{"compound": "tetragonal CoTi4Te4", "space_group": "I4/m, tetragonal", "method": "DFT (PBEsol)", "largest local moment [μB]": 1.12, "magnetization [T]": 0.00, "abs(P(E_F)) [%]": 0.0, "min(E_non-FM) − E_FM [meV per magnetic atom]": -13}
{"compound": "tetragonal In2GaAl2P5", "space_group": "I-4m2, tetragonal", "method": "r2SCAN+rVV10", "calculated band gap [eV]": 1.8}
{"compound": "monoclinic Rb4CuO4", "space_group": "C2/m, monoclinic", "method": "r2SCAN meta-GGA", "net magnetization [Bohr magnetons per atom]": 0.1}
{"compound": "NaBO2", "space_group": "P21/c", "method": "r2SCAN+rVV10", "rigidity modulus [GPa]": 43, "E-modulus [GPa]": 106}
{"compound": "orthorhombic Mn3GaAs2", "space_group": "Cmcm, orthorhombic", "method": "r2SCAN meta-GGA", "average volume per atom [Å³ per atom]": 17}
{"compound": "triclinic La5NiGa4", "space_group": "P-1, triclinic", "method": "r2SCAN meta-GGA", "net magnetization [Bohr magnetons per atom]": 0.1}
{"compound": "tetragonal ZnMnF4", "space_group": "I4_1md, tetragonal", "method": "r2SCAN+U", "maximum altermagnetic spin splitting [eV]": 0.23, "average altermagnetic (AM) splitting of opposite-spin bands [eV]": 0.064}
{"compound": "CaZnH4", "space_group": "Cmcm", "method": "r2SCAN meta-GGA", "net magnetization [Bohr magnetons per atom]": 0.0}
{"compound": "rhombohedral YPt2In", "space_group": "R-3m, rhombohedral", "system": "treated as non-magnetic", "method": "r2SCAN meta-GGA", "rigidity modulus [GPa]": 37, "E-modulus [GPa]": 98}
{"compound": "orthorhombic AgTiBS4", "space_group": "Cmcm, orthorhombic", "method": "r2SCAN meta-GGA", "net magnetization [Bohr magnetons per atom]": 0.0}
{"compound": "Mg3N2", "space_group": "P-3m1", "method": "r2SCANh", "E_form [eV atom⁻¹]": -0.8, "lab value": "Mg3N2 (Ia-3): formation enthalpy = -461 kJ/mol"}
{"compound": "rhombohedral potassium ferrite", "space_group": "R32, rhombohedral", "method": "r2SCAN+U", "E_form [eV atom⁻¹]": -1.8, "lab value": "KFeO2 (Pbca): formation enthalpy = -691 kJ/mol, or -1.79 eV/atom (298 K, thermochemical tables)"}
{"compound": "chalcopyrite copper aluminum ditelluride", "method": "r2SCAN with spin-orbit coupling", "E_g (r2SCAN+SOC) [eV]": 1.60, "lab value": "band gap = 2.06 eV (chalcopyrite, 300 K)"}
{"compound": "orthorhombic CsSn2O3F3", "space_group": "F222, orthorhombic", "method": "r2SCAN meta-GGA", "crystallographic density D_x [g/cm³]": 5.18, "cohesion energy [eV atom⁻¹]": 4.33}
{"compound": "Zr4Ti3W5", "space_group": "Amm2", "method": "DFT (PBE)", "average volume per atom [Å³ per atom]": 19}
{"compound": "hexagonal Ag4In3Sn2", "space_group": "P6_3/mmc, hexagonal", "method": "r2SCAN meta-GGA", "net magnetization [Bohr magnetons per atom]": 0.0}